DFT results

1. monoclinic MgIn$_8$Ga$_{16}$Al$_6$TeO$_{48}$ (C2, monoclinic), NM calculation: r²SCANh ΔE$_f$ -2.20 eV/atom
2. B2 TiCo: r²SCAN+rVV10 ΔE$_f$ -0.41 eV/atom; vs expt.: formation enthalpy -82.6 kJ/mol (298 K, direct synthesis calorimetry)
3. tetragonal ScHf$_2$Sb (I-4, tetragonal): r²SCAN+rVV10 ΔE$_f$ -0.54 eV/atom
4. monoclinic Bi$_4$Ti$_3$O$_{12}$ (bismuth titanate) (Cc, monoclinic): DFT (r2SCAN) ΔE$_f$ -2.29 eV/atom
5. Dy4Sb3Se (Cmmm): DFT (r2SCAN) ΔE$_f$ -1.56 eV/atom
6. orthorhombic K$_2$AuSb (Cmcm, orthorhombic): DFT (r2SCAN) ΔE$_f$ -0.62 eV/atom
7. Sc7Au2Te2 (Imm2): DFT (r2SCAN) ΔE$_f$ -0.86 eV/atom
8. tetragonal Zn$_2$SeS (I-42d, tetragonal): DFT (r2SCAN) ΔE$_f$ -0.91 eV/atom
9. hexagonal LaMgNi$_3$B (P6/mmm, hexagonal): r²SCAN+rVV10 ΔE$_f$ -0.34 eV/atom
10. PbV4O9 (P4/n): r²SCAN+U ΔE$_f$ -2.31 eV/atom
11. rhombohedral Ca$_{12}$Bi$_7$ScGe$_{12}$O$_{48}$ (R-3, rhombohedral): r²SCANh ΔE$_f$ -2.28 eV/atom
12. tetragonal MnFe$_3$Si$_8$ (P4/mmm, tetragonal): DFT (r2SCAN) ΔE$_f$ -0.20 eV/atom
13. Zn7In8SnP8S8 (P1): hybrid DFT (HSE06) ΔE$_f$ -0.55 eV/atom
14. orthorhombic MnSnSb$_2$O$_8$ (Cmmm, orthorhombic): DFT (r2SCAN) ΔE$_f$ -1.71 eV/atom
15. orthorhombic Ca$_3$Mo$_2$O$_7$ (Cmc2$_1$, orthorhombic): DFT (r2SCAN) ΔE$_f$ -2.70 eV/atom
16. cubic Ca$_3$FeScSi$_3$O$_{12}$ (Ia-3, cubic): r²SCAN+U ΔE$_f$ -3.26 eV/atom
17. Mg2Pt2Ga (Immm): DFT (r2SCAN) ΔE$_f$ -0.84 eV/atom
18. MnPtAl (P63/mmc): DFT (r2SCAN) ΔE$_f$ -0.83 eV/atom
19. D019 Fe$_3$Sn (P6$_3$/mmc, hexagonal): DFT (r2SCAN) ΔE$_f$ 0.07 eV/atom
20. cubic CuTeSe (P2$_1$3, cubic): r²SCAN+rVV10 ΔE$_f$ -0.08 eV/atom
21. orthorhombic La$_2$SiO$_4$Se (Pbcm, orthorhombic): DFT (r2SCAN) ΔE$_f$ -3.34 eV/atom
22. La2N (R-3m): r²SCAN+D4 ΔE$_f$ -1.05 eV/atom
23. tetragonal HgZnSe$_2$ (P-4m2, tetragonal): r²SCAN+rVV10 ΔE$_f$ -0.51 eV/atom
24. Al<sub>2</sub>GaInO<sub>6</sub> (C2/c): DFT (r2SCAN) ΔE$_f$ -2.54 eV/atom
25. DyCrO3 (Pnma): DFT (r2SCAN) ΔE$_f$ -3.24 eV/atom
26. Y16GeC7S8 (P-1): hybrid DFT (HSE06) ΔE$_f$ -1.45 eV/atom
27. triclinic PdIn$_{24}$As$_7$Se$_{24}$ (P1, triclinic): r²SCAN+rVV10 ΔE$_f$ -0.54 eV/atom
28. monoclinic SnSe$_2$S (P2$_1$/m, monoclinic): r²SCAN+rVV10 ΔE$_f$ -0.20 eV/atom
29. rock-salt LaP (Fm-3m): DFT (r2SCAN) ΔE$_f$ -1.82 eV/atom; vs expt.: formation enthalpy -72.2 kcal/mol (NaCl type)
30. Zr2NbC3 (Pnma): DFT (r2SCAN) ΔE$_f$ -0.89 eV/atom
31. monoclinic Ba$_3$ThRu$_2$O$_9$ (C2/c, monoclinic): DFT (r2SCAN) ΔE$_f$ -2.57 eV/atom
32. Mn2Os(CN)6 (P-31m, no. 162): DFT (r2SCAN) ΔE$_f$ -0.04 eV/atom